First-principles data

PET-OMat-S (machine-learned potential) predicts that Ga2Al5As5Sb2 (R3m, #160) has a formation energy from the elements of -0.35 eV per atom.
DFT-r2SCAN predicts that ZnO (P3m1, #156) (-1.2% equibiaxial strain in (0001)) has an elastic strain energy of 2.582 meV/atom and an average in-plane stress (σ_xx + σ_yy)/2 (tensile > 0) of -2.930 GPa.
DFT-PBEsol gives SrMg2AsP (P-3m1) (2 + 2 superlattice) a bulk elastic modulus of 54 GPa.
rev-vdW-DF2 predicts that alpha-Ta2C (P-3m1) has an average volume per atom of 13.7 Å^3/atom. Measurements on it find a volume of 13.77 Å³/atom (293 K, diffraction).